Computed values

C₂N₂Te₂ (No. 19), 2 GPa; HSE06+D3; cell volume per atom 22 Å³/atom
BeO (Fm-3m); revTPSS; cell volume per atom 6 Å³/atom; vs observed: BeO (P63mc): volume 6.90 Å³/atom (diffraction)
Cu₄ZnCdGe₂S₂Se₆ (No. 8), 1.5 GPa; CHGNet 0.3.0 (machine-learned potential); cell volume per atom 22 Å³/atom
PbSi₄O₉ (No. 5); MACE-MPA-0 (machine-learned potential); cell volume per atom 11 Å³/atom
CoPt₂Pd₂ (No. 139), 10 GPa; SevenNet-l3i5 (machine-learned potential); cell volume per atom 14 Å³/atom
GaSb3P3As (Pm); PBEsol; cell volume per atom 22 Å³/atom
K₂In₂S₃Te (No. 5), biaxially strained by +2% in the (010) plane; PBEsol; cell volume per atom 32 Å³/atom
NbMoCo (No. 8), 7.5 GPa; r²SCAN+rVV10; cell volume per atom 14 Å³/atom
ordered NbAl₀.₅Ga₀.₅ (No. 22); MACE-MPA-0 (machine-learned potential); cell volume per atom 17 Å³/atom
Na₃Ag₃As₂ (No. 166); r2SCAN; cell volume per atom 23 Å³/atom
Sr2FeO3H (Immm); r2SCAN; cell volume per atom 13 Å³/atom
SnAu (No. 221); OFR2; cell volume per atom 21 Å³/atom; vs observed: SnAu (P63/mmc): volume 22.35 Å³/atom (diffraction)